Simulation summary

compound & space group & system & theory & result & experimental value \\
\hline
In3GaSe3S & P3m1 & -0.8% biaxial strain in the (0001) plane & PET-OMat-S+D3(BJ) (machine-learned potential) & volume 27.0 Å³ per atom & - \\
rhombohedral Sc$_2$InAlO$_6$ & R3, rhombohedral & - & MACE-MPA-0 (machine-learned potential) & elastic constant C44 80.45 GPa; Poisson's ratio (Hill average) 0.296; longitudinal speed of sound in a polycrystal 7.713 km/s; transverse speed of sound in a polycrystal 4.153 km/s; elastic Debye temperature 613.5 K & - \\
MnFe2Ga & I4/mmm & +2.25% biaxial strain in the (001) plane & DFT (PBEsol) & strain normal to the (001) plane -2.091 % & - \\
Pt2Si & P-62m & - & DFT (PBEsol) & volume 14.4 Å³ per atom & Pt2Si (I4/mmm): volume 15.49 Å³/atom (diffraction) \\
hexagonal TaSi$_2$ & P6/mmm, hexagonal & - & DFT (PBEsol) & shear modulus (Hill average) 48.78 GPa; Young's modulus (Hill average) 133.8 GPa; energy relative to the P6422 structure 501.2 meV/atom; Poisson's ratio (Hill average) 0.372 & TaSi2 (P6222): Poisson's ratio 0.1892 (single crystal, resonant ultrasound spectroscopy); TaSi2 (P6422): shear modulus 151 GPa (295 K, resonant ultrasound spectroscopy), Young's modulus 359 GPa (295 K, resonant ultrasound spectroscopy) \\
L12 Fe$_3$Ga & Pm$\bar{3}$m, cubic & (111)-layered antiferromagnetic order & DFT (PBEsol) & density of states within about 0.4 eV of the Fermi level 1.097 states/eV per atom; largest spin moment on one atom 1.694 μB; energy relative to the ferromagnetic start 170.1 meV per Fe atom & Fe3Ga (Fm-3m): ordered moment 1.7 μB (for Fe) \\
orthorhombic AuPb$_2$Ga$_2$ & Aea2, orthorhombic & at the lattice parameters of AuPb$_2$Sn$_2$ & DFT (PBE) & density of states within about 0.2 eV of the Fermi level 0.511 states/eV per atom & - \\
cubic GeFe$_2$O$_4$ & Fd$\bar{3}$m, cubic & - & DFT (PBE) & net magnetic moment 1.14 μB per atom & - \\
monoclinic BiSb & P2$_1$/m, monoclinic & - & HSE03 & calculated band gap 0.00 eV & - \\
monoclinic MgCd$_4$O$_5$ & Cm, monoclinic & -1% [010] uniaxial strain & DFT (PBEsol) & lattice constant a 11.62 Å; lattice constant b 3.445 Å; lattice constant c 8.618 Å; density 6.084 g/cm³; mean distance to the nearest neighbour 2.099 Å; shortest distance from O to its first shell of neighbours 1.971 Å & - \\
orthorhombic NbTi$_2$MoC$_4$ & Cmm2, orthorhombic & - & MACE-MPA-0 (machine-learned potential) & bulk modulus 307 GPa & - \\
orthorhombic WMoIrPt & Pmm2, orthorhombic & - & PW91 & density of states within about 0.2 eV of the Fermi level 0.519 states/eV per atom; mean Fermi velocity 5.280 10⁵ m/s & - \\